When tetragonal ScBN₂ (I-42d, #122) is calculated with DFT-r2SCAN, the volume is 8.6 Å³ per atom.

We ran DFT-r2SCAN on cubic Mn₃Be₃C (Fd-3m, #227) and found that its volume is 9.4 Å³ per atom.

When FeTh2N4 (I4/mmm) is calculated with DFT-PBEsol, the volume is 12.4 Å³ per atom.

When monoclinic MnO (C2/c, #15) is calculated with DFT-r2SCAN, the volume is 12.4 Å³ per atom. Experiment gives MnO (Fm-3m) a volume of 10.97 Å³/atom (diffraction).

We ran DFT-r2SCAN on monoclinic TlAgF₄ (C2/c, #15) and found that its volume is 14.5 Å³ per atom.

When triclinic GeTaWS₇ (P1, #1) is calculated with r2SCAN+rVV10, the volume is 21.3 Å³ per atom.

We ran DFT-r2SCAN on monoclinic SrRu₂S₅ (C2/m, #12) and found that its volume is 20.7 Å³ per atom.

We ran r2SCAN+rVV10 on monoclinic NbNi₃P₃ (Cm, #8) (non-spin-polarized) and found that its volume is 13.1 Å³ per atom.

We ran DFT-r2SCAN on rhombohedral CaNi₃Se₄ (R-3m, #166) and found that its volume is 19.9 Å³ per atom.

We ran DFT-r2SCAN on tetragonal BaAlRhO₄ (P4/nmm, #129) and found that its volume is 12.4 Å³ per atom.

When rhombohedral GeV₂S₅ (R-3m, #166) is calculated with r2SCAN+rVV10, the volume is 18.5 Å³ per atom.

When rock salt ThC is calculated with DFT-r2SCAN, the volume is 19.3 Å³ per atom.

We ran DFT-r2SCAN on trigonal Pd₃Ge₂O₅ (P321, #150) and found that its volume is 17.9 Å³ per atom.

When orthorhombic Ni₂SiO₄ (Imma, #74) is calculated with r2SCAN+U, the volume is 9.5 Å³ per atom. When Ni2SiO4 (Pnma) is measured, the volume is 10.10 Å³/atom (298 K, diffraction).

We ran DFT-r2SCAN on trigonal MnRu₂Al₃ (P-3m1, #164) and found that its volume is 13.4 Å³ per atom.

We ran r2SCAN+rVV10 on α-MnS and found that its volume is 17.0 Å³ per atom. As measured, it has a volume of 17.82 Å³/atom (diffraction).

When Nd2PdPb (P21/c) is calculated with DFT-r2SCAN, the volume is 27.7 Å³ per atom.

We ran r2SCAN+rVV10 on hexagonal NiRh₂Sb₃ (P6₃/mcm, #193) and found that its volume is 18.4 Å³ per atom.

When In2IrO5 (C2/m) is calculated with DFT-r2SCAN, the volume is 12.2 Å³ per atom.

When orthorhombic Sc₄Si₃ (Pmc2₁, #26) is calculated with DFT-r2SCAN, the volume is 19.1 Å³ per atom.

When orthorhombic ZrTaN₃ (Cmcm, #63) is calculated with DFT-r2SCAN, the volume is 11.2 Å³ per atom.

When monoclinic YMgZrN₃ (C2/m, #12) is calculated with DFT-r2SCAN, the volume is 12.6 Å³ per atom.

We ran DFT-r2SCAN on rhombohedral Co₄GaGe₃ (R3, #146) and found that its volume is 12.2 Å³ per atom.

When monoclinic ZrTa₂O₇ (P2₁/c, #14) is calculated with r2SCAN+rVV10, the volume is 10.0 Å³ per atom.